Calculated properties

We ran WC on LaFeAl$_{2}$O$_{6}$ in Fm$\bar{3}$m (remark: not the ground state; doubtful) and found that its density of states within about 0.2 eV of the Fermi level is 0.253 states/eV per atom and its spin polarisation near the Fermi level is -62.54 %. When HfSi3C4 in P3m1 is calculated with DFT (r2SCAN), the hole mass (harmonic mean over directions) is 2.234 m_e. We ran DFT (PBE) on HfSi in Cmcm and found that its density is 8.536 g/cm³, its mean distance to the nearest neighbour is 2.723 Å, its lattice constant a is 3.736 Å, its lattice constant b is 6.465 Å, its lattice constant c is 6.655 Å and its mean distance from the Hf site to its 6 nearest neighbours is 2.723 Å. Experiment gives HfSi (FeB type, Pnma) a density of 10.27 g/cm³. When a sheet of ScSbSeTe2 (-2.4% biaxial strain in its plane) is calculated with revTPSS (remark: doubtful), the electron affinity is 4.66 eV. We ran DFT (r2SCAN) on ordered Mg$_{0.375}$Cd$_{0.125}$Zn$_{0.5}$O in Pm and found that its hole mass (harmonic mean over directions) is 0.906 m_e. When ordered In$_{1.5}$Ga$_{0.5}$NAs in P$\bar{4}$m2 is calculated with DFT (PBEsol), the density is 6.183 g/cm³, the mean distance to the nearest neighbour is 2.269 Å, the lattice constant a is 3.805 Å, the lattice constant c is 21.97 Å and the mean distance from the N site to its 4 nearest neighbours is 2.194 Å. We ran DFT (r2SCAN) on an isolated sheet of PdTiMoSe$_{6}$ (strained +2.4% along both in-plane axes) and found that its density of states within about 0.2 eV of the Fermi level is 0.254 states/eV per atom. When YScGa$_{4}$N$_{6}$ in Cm (biaxially strained by -1.6% in the (100) plane) is calculated with DFT (PBEsol) (remark: doubtful), the hole mass (harmonic mean over directions) is 2.219 m_e. We ran DFT (PBE) on Mg$_{6}$CuSn in Amm2 (biaxially strained by +2% in the (001) plane) and found that its lattice constant a is 5.060 Å, its lattice constant b is 6.298 Å, its lattice constant c is 10.86 Å, its density is 3.148 g/cm³, its mean distance to the nearest neighbour is 2.960 Å and its shortest distance from Cu to its first shell of neighbours is 2.813 Å. We ran GLLB-SC on CsCl-type CsBr in Pm$\bar{3}$m (biaxially strained by -2.4% in the (110) plane) and found that its computed smallest direct gap is 8.318 eV. Experiment gives unstrained CsBr (Pm-3m) a band gap of 7.18 eV. When ZrSi$_{3}$C$_{4}$ in Pmm2 (cell parameters taken from GeSi$_{3}$C$_{4}$) is calculated with rev-vdW-DF2, the mean distance to the nearest neighbour is 1.691 Å and the mean distance from the Zr site to its 3 nearest neighbours is 1.967 Å. When ZrPbSi3Ge5 in P1 is calculated with MS2, the density of states within about 0.2 eV of the Fermi level is 0.384 states/eV per atom. We ran vdW-DF-cx on Mo$_{2}$PTe$_{2}$ in R$\bar{3}$m and found that its density of states within about 0.2 eV of the Fermi level is 1.047 states/eV per atom, its spin polarisation near the Fermi level is 16.76 % and its largest spin moment on one atom is 0.153 μB. We ran DFT (PBE) on rhombohedral LaGaO$_{3}$ (biaxially strained by +2.4% in the (0001) plane, cell otherwise fixed) and found that its computed smallest direct gap is 2.844 eV. In experiments on unstrained LaGaO3 (orthorhombic perovskite, Pnma), the band gap is 4.4 eV. When V$_{2}$AlSn$_{2}$ in Cmce is calculated with DFT (PBE), the computed gap between filled and empty bands at the mesh's k-points, which can be wider than the band gap (0 if under 0.1 eV) is 0.00 eV. When InHgAsS3 in Cc is calculated with DFT (PBE), the volume is 26.6 Å³ per atom. When SiGe in Pmma (+1% biaxial strain in the (010) plane) is calculated with MACE-MPA-0 (machine-learned potential), the volume is 22.0 Å³ per atom. When ordered In$_{0.25}$Ga$_{0.75}$N in P3m1 is calculated with DFT (LDA), the computed smallest direct gap is 0.411 eV. As measured, In0.25Ga0.75N (alloy, wurtzite, P63mc) has a band gap of 2.71 eV (film, spectroscopic ellipsometry). When LuAl$_{3}$O$_{6}$ in R3 is calculated with DFT (r2SCAN), the computed smallest direct gap is 5.746 eV. When Hf$_{2}$TiCrN$_{4}$ in P2/m (biaxially strained by +1.5% in the (100) plane) is calculated with DFT (PBEsol), the net moment is 0.00 μB per atom. When HfGeSi$_{2}$O$_{8}$ in I$\bar{4}$m2 (biaxially strained by -1% in the (110) plane) is calculated with DFT (PBEsol), the volume is 10.0 Å³ per atom. We ran TPSS on Ti3VO8 in Cmmm (+1.2% biaxial strain in the (001) plane) and found that its computed band gap is 0.00 eV. We ran DFT (PBEsol) on Mg$_{14}$CuCoO$_{16}$ in P4/mmm (biaxially strained by -1.5% in the (001) plane) and found that its volume is 9.1 Å³ per atom. When Sc$_{3}$W$_{3}$Bi$_{2}$ in Amm2 (under an applied pressure of 2 GPa) is calculated with DFT (PBE), the volume is 20.8 Å³ per atom.